| Crystal | Symmetry | System | Theory | Result | measured |
|---|---|---|---|---|---|
| ordered Ge<sub>0.75</sub>Si<sub>0.25</sub> | #187 | -1% uniaxial strain along [0001] | DFT-r2SCAN | ΔE vs. the undeformed cell 1.432 meV/atom; applied uniaxial stress (σ > 0 for tension) -1.902 GPa | - |
| ReWO<sub>6</sub> | #123 | - | DFT-PBE | ρ 7.049 g/cm^3; mean nearest-neighbor separation 1.890 angstrom; cell length a 3.800 angstrom; unit-cell parameter c 7.603 angstrom; average Re-site bond length (6 nearest neighbors) 1.891 angstrom | - |
| Ga<sub>2</sub>InPSb<sub>2</sub> | #119 | - | DFT-PBEsol | cell volume per atom 27.4 A^3/atom | - |
| BN | #187 | - | HSE06@PBE | calculated energy band gap 5.64 eV | optical gap 6.04 eV (deep-UV cryogenic micro-photoluminescence of the exciton) |